Simulation summary

antifluorite Na2O was studied in GGA-PBEsol, where its volume equals 14 Å³/atom. Experimentally, Na2O (Fm-3m) has a volume of 14.25 Å³/atom (diffraction).